Compound & Symmetry & System & observed & Functional & Remark & Result \\
\hline
defect chalcopyrite CdAl$_{2}$Te$_{4}$ & - & - & - & PBEsol+D3(BJ) & - & formation energy -0.3 eV per atom \\
B1 LiF & - & (110) slab, 4.3 Å thick film & LiF (Fm-3m): surface energy = 0.34 J/m² (experimental) & LDA (VWN) & doubtful: it includes the strain energy of another functional's geometry & surface energy 1.1 J/m² \\
Ge$_{10}$SiCP$_{12}$ & - & freestanding sheet & - & HSE03 & - & ionization energy 6.0 eV \\
tetragonal intermetallic Fe$_{5}$Co$_{4}$Ni & P4/mmm & (110) slab, 7.9 Å thick film & - & EAM (force field) & - & surface energy 1.7 J/m² \\
tetragonal hafnium oxide (HfO$_{2}$) & P4$_{2}$/nmc & - & HfO2 (P21/c): volume = 11.53 Å³/atom (diffraction) & r²SCAN & - & volume 11 Å³ per atom \\
rhombohedral InGaPSb & R3m & (11$\bar{2}$0) slab, 4.3 Å thick film & - & LDA & - & ionization energy 5.3 eV \\
tantalum niobium tungsten sulfide (TaNbW$_{2}$S$_{8}$) & - & freestanding sheet & - & PBEsol & - & density of states within about 0.4 eV of the Fermi level 0.423 states/eV per atom; energy of mixing from NbWS4 and TaWS4 as such sheets -0.351 meV/atom \\
monoclinic Bi$_{4}$Sb$_{4}$S$_{6}$TeSe$_{5}$ & Pm & - & - & PET-OMat-S+D3(BJ) (machine-learned potential) & - & shear modulus (Hill average) 17.05 GPa; Young's modulus (Hill average) 43.53 GPa; highest zone-centre vibration of the computed cell 250.6 cm⁻¹; energy of mixing from Bi2Sb2S3Se3 and Bi2Sb2S3Te3 in the Cm structure 7.244 meV/atom; Poisson's ratio (Hill average) 0.276 \\
hexagonal tungsten tantalum telluride (WTaTe$_{4}$) & P$\bar{6}$m2 & - & - & rev-vdW-DF2 & - & lattice constant a 3.605 Å; lattice constant c 13.96 Å \\
monoclinic indium gallium antimonide (InGa$_{2}$Sb$_{3}$) & Cm & neutral Ga vacancy, simulation box of 30 atoms & - & SCAN & doubtful: the moment doesn't fit the electron count, so bands are partly filled on this k-mesh & net spin moment of the cell 0.750 μB; largest spin moment on one atom 0.073 μB \\
RuIr & P-6m2 & (11-20) surface, 8.1 Å film & - & PBEsol & - & mean distance to the nearest neighbour 2.567 Å; distance between the film's outermost nuclei 6.522 Å; shortest distance between two atoms 2.567 Å \\
yttrium aluminum oxide (YAlO$_{3}$) & - & (11$\bar{2}$0) slab, ≈11-Å-thick layer & - & HSE06@PBE & - & electron affinity 2.1 eV \\
tetragonal intermetallic CoCuAl$_{4}$ & P4/mmm & - & - & SCAN & - & density of states within about 0.4 eV of the Fermi level 0.450 states/eV per atom \\
orthorhombic intermetallic HfWCo & Fmmm & (110) slab, 4.3 Å thick film & - & PBEsol & - & mean distance to the nearest neighbour 2.421 Å; distance between the film's outermost nuclei 2.462 Å; shortest distance between two atoms 2.349 Å \\
monoclinic ordered Sn$_{0.5}$Ge$_{0.5}$O$_{2}$ & P2$_{1}$/c & (001) slab, 7.4 Å thick film & - & PBEsol & - & mean distance to the nearest neighbour 1.884 Å; distance between the film's outermost nuclei 6.786 Å; shortest distance between two atoms 1.796 Å \\
monoclinic ordered Hf$_{0.5}$Ti$_{0.5}$O$_{2}$ & P2$_{1}$ & (100) slab, 14.8 Å thick film & - & PBE & - & electron affinity 4.9 eV \\
B2 W$_{0.5}$Mo$_{0.5}$ & - & (110) slab, 13.3 Å thick film & - & r²SCAN & - & work function 4.7 eV \\
trigonal intermetallic CoCuGa$_{3}$ & P3m1 & - & - & SevenNet-0 (machine-learned potential) & - & shear modulus (Hill average) 26.45 GPa; Young's modulus (Hill average) 73.45 GPa; elastic constant C11 141.2 GPa; elastic constant C12 93.74 GPa; elastic constant C13 81.08 GPa; elastic constant C33 198.1 GPa \\
orthorhombic ordered NiGe$_{0.5}$Si$_{0.5}$ & Pmc2$_{1}$ & Co substitutional on Si, dopant: Co, 25% & - & optB86b-vdW & - & density of states within about 0.4 eV of the Fermi level 0.516 states/eV per atom; spin polarisation near the Fermi level -34.25 %; net spin moment of the cell 2.137 μB; largest spin moment on one atom 1.724 μB \\
beta-TaNO & - & (010) slab, 10.1 Å thick film & - & BLYP & doubtful: it includes the strain energy of another functional's geometry & surface energy 2.9 J/m² \\
monoclinic tantalum niobium oxide (TaNbO$_{5}$) & P2$_{1}$/m & (010) slab, 9.6 Å thick film & - & PBE & - & calculated band gap 2.0 eV \\
rhombohedral yttrium scandium aluminum oxide (YScAl$_{2}$O$_{6}$) & R32 & - & - & PBE & - & density 4.691 g/cm³; mean distance to the nearest neighbour 1.949 Å; lattice constant a 5.237 Å; lattice constant c 12.69 Å; mean distance from Y to its 3 nearest neighbours 2.198 Å; mean distance from Sc to its 3 nearest neighbours 2.084 Å \\
tetragonal tantalum molybdenum nitride (TaMoN) & P4/nmm & (100) slab, 6.2 Å thick film & - & PBE & - & density of states within about 0.2 eV of the Fermi level 0.695 states/eV per atom \\
Cd4ZnSeS4 & Cm & - & - & Stillinger-Weber (force field) & - & bulk modulus 62 GPa \\